| Compound | Space group | Case | Method | Magnetic moment [μB/atom] | experiment |
|---|---|---|---|---|---|
| Co3PdNi8 | #12 | - | r2SCAN | 1.00 | - |
| HfFe5 | #216 | P = 5 GPa | r2SCAN+rVV10 | 1.94 | - |
| Zr2VMo | R-3m | - | HSE06 | 0.00 | - |
| MgV2O5 | #63 | - | HISS | 0.25 | - |
| cubic perovskite strontium ferrate(IV) | - | +3% equibiaxial strain in (110), other strain components zero | HSE06 | 0.80 | unstrained SrFeO3 (Pm-3m): saturation moment per atom = 0.7 μB (in a saturating field, 4 K, pulsed-field magnetization along [111]) |
| TbRu2B2 | #139 | -1.5% [110] uniaxial strain | PBEsol | 1.24 | - |
| HfVI6 | C2/m | +0.75% biaxial strain in the (0001) plane | HSEsol | 0.00 | - |
| VSnTaS6 | #156 | - | rVV10 | 0.12 | - |
| SiRu2O6 | #162 | - | PBEsol | 0.08 | - |
| Ni5Sn | #65 | - | HSE06 | 0.63 | - |
| PtFe2Pd | #123 | - | PBEsol | 1.61 | - |
| HfV2PtS8 | C2/m | on the lattice of HfSn2PtS8 | vdW-DF-cx | 0.17 | - |
| AgMn2GaTe4 | #121 | constrained to the AgZn2GaTe4 lattice | PBEsol | 1.21 | - |
| ZrMoS3Te | #156 | P = 4 GPa | r2SCAN+D3(BJ) | 0.13 | - |
| Ag2CoSnS4 | #121 | (100)-plane biaxial strain: -0.8% | HSE06 | 0.00 | - |
| Pb2Fe2OS2F2 | #139 | constrained to the Ba2Fe2OS2F2 lattice | r2SCAN | 0.89 | - |